Calculated properties

Task: estimate the r²SCAN+rVV10 result for hexagonal Ge2Sb2Te5 (+4.5% shear strain between [1-100] and [0001]).
Answer: calculated band gap 0.00 eV
Experiment gives unstrained Ge2Sb2Te5 (hexagonal, P-3m1) an optical gap of 0.5 eV.

Q: What does rev-vdW-DF2 give for triclinic PdS6Br2 in P-1?
A: The density is 3.613 g/cm³, the mean distance to the nearest neighbour is 2.195 Å, the lattice constant b is 7.191 Å, the lattice constant c is 7.661 Å and the mean distance from the S site to its first shell of neighbours is 2.140 Å.

Q: What does r²SCAN+D3(BJ) give for C7H4Cl2O in P21 (at 2 GPa)?
A: The lattice constant a is 3.559 Å, the lattice constant b is 14.61 Å, the lattice constant c is 5.886 Å, the density is 1.904 g/cm³, the mean distance to the nearest neighbour is 1.250 Å and the shortest distance from Cl to its first shell of neighbours is 1.716 Å.
Experimentally, C7H4Cl2O (P21) has a = 3.809, b = 14.889, c = 6.201 Å (single crystal, 120 K, single-crystal X-ray diffraction, on the paper's own axes).

Q: What does SCAN give for orthorhombic ZrGe (zirconium germanide) in Pnma?
A: The density of states within about 0.2 eV of the Fermi level is 0.220 states/eV per atom.